formula; symmetry; method; remark; result; measured
tetragonal AlAu₆Cu; I4/mmm; r2SCAN; -; "absorption of a small sphere in water (400 to 700 nm) 27 μm²/μm³; absorption of a small sphere in water (700 to 1350 nm) 1.6 μm²/μm³"; -
monoclinic C₁₂H₈N₄S; C2/c; r2SCAN+rVV10; -; "electron density of states mass 7.7 m_e; effective density of conduction states at 300 K 5.3e+20 per cm³; distance to the next conduction band 0.15 eV; hole mass 5.6 m_e; hole density of states mass 6.8 m_e; effective density of valence states at 300 K 4.4e+20 per cm³"; -
monoclinic TaGdSr₂O₆; C2/m; r2SCAN; -; "sizes of spin moments (with spin-orbit coupling, Gd) 6.81 μB; net spin moment (with spin-orbit coupling) 6.97 μB per formula unit"; -
C20H14ClNO2; P-1; r2SCAN+rVV10; -; "nearest neighbours (H–O) 1.01 Å; nearest neighbours (C–H) 1.08 Å; nearest neighbours (C–O) 1.22 Å; nearest neighbours (C–N) 1.30 Å; nearest neighbours (C–C) 1.38 Å; nearest neighbours (C–Cl) 1.73 Å"; -
La2MnNi3Sb4; P-4m2; r2SCAN; -; "field gradient Vzz (La) 1.58 ×10²¹ V/m²; field gradient's asymmetry (La) 0.25; quadrupole coupling size (La) 7.88 MHz; highest NQR line (La) 1.68 MHz; field gradient Vzz (Mn) -0.95 ×10²¹ V/m²; field gradient's asymmetry (Mn) 0.00"; -
rhombohedral CuRh₂Sr; R3m; r2SCAN; metallic, and in good metals electrons carry most of the heat; "bulk over shear modulus 2.47; longitudinal sound speed 4.23 km/s; transverse sound speed 2.17 km/s; mean sound speed 2.43 km/s; Debye temperature 262 K; minimum lattice thermal conductivity 0.62 W/(m K)"; -
Sr2Pd4GaSn3; P-4m2; r2SCAN; -; "mean Bader charge (Sr) 1.43 e; mean Bader charge (Pd) -0.89 e; mean Bader charge (Ga) 0.17 e; mean Bader charge (Sn) 0.17 e"; -
monoclinic Sn₂OF₂; C2/m; GW (G₀W₀@r2SCAN); -; computed band gap 4.04 eV; -
In2CrTiF8; P-1; HSE06; -; computed least direct gap 2.51 eV; -
orthorhombic CrFeCoO₄; Imma; r2SCAN+U; -; mean electron mass 9.30 electron masses; -
hexagonal SnAl₅Ca₄Sr; P6̄m2; r2SCAN; -; resistivity times mean free path along worst axis 36.1 ×10⁻¹⁶ Ω m²; -
Sc2TiNi3; Immm; r2SCAN; -; "plasma frequency 3.65 eV; rms Fermi velocity 3.81 ×10⁵ m/s; resistivity times mean free path 14.9 ×10⁻¹⁶ Ω m²; lowest plasma frequency 1.98 eV; highest plasma frequency 4.69 eV; resistivity times mean free path along best axis 9.85 ×10⁻¹⁶ Ω m²"; -
tetragonal AuAgCuPt; P4mm; r2SCAN; -; "nearest neighbours (Pt–Cu) 2.60 Å; nearest neighbours (Cu–Au) 2.69 Å; nearest neighbours (Ag–Ag) 2.83 Å"; -
LaIrSb; I41md; r2SCAN+rVV10; -; "mean Bader basin volume (La) 21.8 Å³; mean Bader basin volume (Ir) 27.0 Å³; mean Bader basin volume (Sb) 26.0 Å³"; -
trigonal MnSrTeO₆; P312; r2SCAN+U; -; "hole mass (in the ab plane) 18 m_e; hole mass (along c) 22 m_e"; -
tetragonal BeSO₄·4H₂O; I4̄c2; r2SCAN+rVV10; -; energy of formation -1.40 eV per atom; formation enthalpy -2411.2 kJ/mol for BeSO4(H2O)4, or -1.3884 eV/atom (298 K)
monoclinic AgSe₅; Cc; r2SCAN+rVV10; -; "plasma frequency 1.18 eV; rms Fermi velocity 1.98 ×10⁵ m/s; resistivity times mean free path 77.8 ×10⁻¹⁶ Ω m²; lowest plasma frequency 0.69 eV; highest plasma frequency 1.66 eV; resistivity times mean free path along best axis 45.1 ×10⁻¹⁶ Ω m²"; -
tetragonal Ga₂PdRh; P4/mmm; r2SCAN; -; "unscreened plasma energy of free electrons 6.46 eV; least unscreened plasma energy over polarisations 5.37 eV; lowest plasmon 17.52 eV; sunlight absorbed by an opaque piece 41 %; daylight through a 10 nm film 35 %; width of hyperbolic range 0.00 eV"; -
orthorhombic Ag₂Mg₄La; Cmmm; r2SCAN; -; "unscreened plasma energy of free electrons 5.53 eV; least unscreened plasma energy over polarisations 4.68 eV; lowest plasmon 10.40 eV; plasmonic quality −ε1/ε2 at 633 nm 1.1; sunlight absorbed by an opaque piece 26 %; daylight through a 10 nm film 34 %"; -
monoclinic InZn₂La₈; C2/m; r2SCAN; -; "electrons per atom (filled shells, In 5s) 1.2; band centre from the Fermi level (filled shells, In 5s) -5.31 eV; electrons per atom (filled shells, In 5p) 2.1; band centre from the Fermi level (filled shells, In 5p) -1.34 eV"; -
tetragonal Al₁₆Co₃Sc₄; P4/mmm; r2SCAN; -; "elastic constant (C11) 195 GPa; elastic constant (C12) 77.1 GPa; elastic constant (C13) 48.1 GPa; elastic constant (C33) 219 GPa; elastic constant (C44) 64.7 GPa; elastic constant (C66) 95.4 GPa"; -
tetragonal SnRh₂LaP; P4/nmm; r2SCAN; -; "interband ε2 (0.5 eV) 41; interband ε2 (0.75 eV) 34; interband ε2 (1 eV) 33; interband ε2 (1.25 eV) 21; interband ε2 (1.5 eV) 16; interband ε2 (2 eV) 16"; -
monoclinic C₁₁H₁₀N₂O₂; P2₁; r2SCAN+rVV10; -; "mean Bader basin volume (C) 9.7 Å³; mean Bader basin volume (H) 5.8 Å³; mean Bader basin volume (O) 17.7 Å³; mean Bader basin volume (N) 12.6 Å³"; -
full-Heusler PbMnRh₂; -; r2SCAN with spin–orbit coupling; -; spin magnetisation 0.91 T; net moment 1.03 μB/atom